formula; symmetry; system; experimental value; theory; remark; result
WTiV2O8; P2/m; +3% uniaxial strain along [001]; -; DFT (PBE); -; "cell length a 4.610 angstrom; length of lattice vector b 2.893 angstrom; cell length c 9.663 angstrom; density 5.947 g/cm3; nearest-neighbor distance averaged over all atoms 1.942 angstrom; minimum distance from W to its nearest neighbors 1.934 angstrom"
titanium orthosilicate (TiSiO4); Cmmm; +1.6% biaxial strain in (010), no Poisson relaxation; -; PET-OMat-S (machine-learned potential); -; lowest optical-branch frequency at the BZ center (negative for an imaginary mode) -107.2 1/cm
rutile molybdenum dioxide; P4_2/mnm; -; volume 11.02 Å³/atom (diffraction); rev-vdW-DF2; -; volume 11.5 A^3/atom
ZrSiC2; R3m; under biaxial strain of +2.4% in the (0001) plane; -; DFT (PBEsol); -; relative change in the (0001) interplanar spacing -1.313 %
α-titanium sesquioxide; -; -; formation enthalpy -1520.9 kJ/mol (β, 298 K); DFT (r2SCAN); doubtful: it includes the strain energy of another functional's geometry; formation energy -3.18 eV/atom
AlB5N6; P-6m2; -; -; HSEsol; -; theoretical direct band gap 3.933 eV
MoSeTe; P-6m2; -; -; GW (G0W0 from PBE); doubtful; theoretical energy gap 0.82 eV
SiGe3; P-4m2; under biaxial strain of -2% in the (001) plane; -; Tersoff (force field); -; volume 21.4 A^3/atom
Ga2Al3As4Sb; R3m; -; -; DFT (PBE); -; "cell length a 4.130 angstrom; cell length c 50.63 angstrom; density 4.275 g/cm3; nearest-neighbor distance averaged over all atoms 2.502 angstrom; minimum distance from Ga to its nearest neighbors 2.489 angstrom; maximum distance from Ga to its first-shell neighbors 2.518 angstrom"
Ba2PbTiO6; Pmm2; -; -; DFT (r2SCAN); -; "cell length a 4.154 angstrom; length of lattice vector b 8.220 angstrom; cell length c 4.241 angstrom; density 7.175 g/cm3; nearest-neighbor distance averaged over all atoms 2.152 angstrom; minimum distance from Pb to its nearest neighbors 2.077 angstrom"
GST124 (GeSb2Te4); I-4m2; -; -; DFT (r2SCAN); -; volume 31.8 A^3/atom
HfWO5; I4mm; -; -; hybrid DFT (HSE06); -; theoretical energy gap 2.96 eV
CuAsO2; P3m1; under an applied pressure of 4 GPa; -; DFT (PBE); -; volume 13.4 A^3/atom
Mn2FePtPd4; Pmm2; -; -; MACE-MPA-0 (machine-learned potential); not the ground state; "Hill-averaged shear modulus G_H 64.81 GPa; modulus of elasticity (Hill average) 170.5 GPa; ν (Hill average) 0.316; polycrystalline longitudinal elastic wave velocity v_l 4.683 km s⁻¹; polycrystalline shear wave velocity 2.431 km s⁻¹; Debye temperature Θ_D from the average sound velocity 329.3 K"
rhombohedral trinickel diselenide; R32; -; volume 15.21 Å³/atom (diffraction); DFT (r2SCAN); -; volume 14.9 A^3/atom
ScIn2AlO6; P-6m2; -; -; DFT (LDA); -; "c33 296.9 GPa; c44 85.42 GPa; ν (Hill average) 0.325; polycrystalline longitudinal elastic wave velocity v_l 7.164 km s⁻¹; polycrystalline shear wave velocity 3.649 km s⁻¹; Debye temperature Θ_D from the average sound velocity 537.6 K"
WMoSi4; Cmmm; under biaxial strain of +3% in the (100) plane; -; PET-OMAD-S (machine-learned potential); -; volume 14.0 A^3/atom
Sr2GaSbO6; P4/mmm; -; -; DFT (PBE); -; "Hill-averaged shear modulus G_H 88.83 GPa; modulus of elasticity (Hill average) 219.7 GPa; c11 282.6 GPa; c12 80.81 GPa; c13 79.39 GPa"
Li2TiTeO6; R3; using the Li2ZrTeO6 cell parameters; -; revTPSS; doubtful; harmonic average of the effective mass of holes over crystal directions 2.927 m0
half-Heusler niobium iron antimonide; -; +2.25% shear deformation between [001] and [110]; -; GW (G0W0 from PBE); -; theoretical direct band gap 0.817 eV
HfNb2CN2; P3m1; -; -; DFT (PBEsol); -; N(E) within ~0.2 eV of E_F 0.410 states/eV per atom
EuIr2B2; Fddd; -; -; PBE+U; -; largest local spin magnetic moment μ_spin 6.700 μ_B
beta-silicon carbide; -; -; volume 10.35 Å³/atom (diffraction); MACE-MPA-0 (machine-learned potential); -; volume 10.6 A^3/atom
CsH2SbO4; P2_1; using the CsH2PO4 cell parameters; -; DFT (PBE); -; nearest-neighbor distance averaged over all atoms 1.475 angstrom